First-principles data

r2SCAN run on LaInF6 (R-3) finished: ε(0) = 6.0
r²SCAN+D4 run on rhombohedral sodium gold sulfide Na3AuS2 (R-3c, no. 167) finished: ε(0) = 7.1
PBEsol run on rhombohedral BaB2PbO6 (R-3, no. 148) finished: ε(0) = 13.5
r2SCAN run on cubic sodium silver zirconium selenide NaAg3ZrSe4 (P-43m, no. 215), +2% biaxial strain in the (111) plane finished: ε(0) = 7.1
r2SCAN run on tetragonal potassium thallium indium chloride K2TlInCl8 (I-4, no. 82) finished: ε(0) = 7.4
r2SCAN run on tetragonal potassium cadmium tin sulfide K2CdSnS4 (I-42m, no. 121), +1.5% biaxial strain in the (110) plane, other dimensions held finished: ε(0) = 8.8
r2SCAN run on Ba2SrAl2MoO9 (P-3m1) finished: ε(0) = 36.0
r2SCAN run on orthorhombic BiSbO4 (Cmc21, no. 36) finished: ε(0) = 44.1; vs expt.: BiSbO4 (C2/c): static permittivity = 20.1 (powder, dielectric measurement at 1 MHz)
r2SCAN run on Ruddlesden-Popper PbBa2O4 (I4/mmm, no. 139) finished: ε(0) = 26.6
PBEsol run on cubic potassium sodium iridium hydride K2NaIrH6 (Fm-3m, no. 225), +1.6% biaxial strain in the (110) plane finished: ε(0) = 9.5
PBEsol run on rhombohedral strontium lead tin oxide SrPbSn2O6 (R3, no. 146), +1.6% uniaxial strain along [0001], other dimensions held finished: ε(0) = 14.8
r2SCAN run on monoclinic scandium aluminum gallium nitride Sc2AlGaN4 (C2/m, no. 12), +2.4% biaxial strain in the (001) plane finished: ε(0) = 52.2
PBEsol run on monoclinic zinc vanadium oxide ZnV2O6 (C2, no. 5), +1.5% biaxial strain in the (100) plane, other dimensions held finished: ε(0) = 13.3; vs expt.: unstrained ZnV2O6 (C2/m): static permittivity = 14.6 (polycrystal, microwave dielectric measurement)
PBEsol run on cubic ordered Sr0.25Ca0.75O (Pm-3m, no. 221) finished: ε(0) = 21.2
PBEsol run on tetragonal HgCdZnMgSe4 (I-4, no. 82) (remark: doubtful) finished: ε(0) = 12.2
PBEsol run on Cs2NaP (P63/mmc) (remark: doubtful) finished: ε(0) = 12.4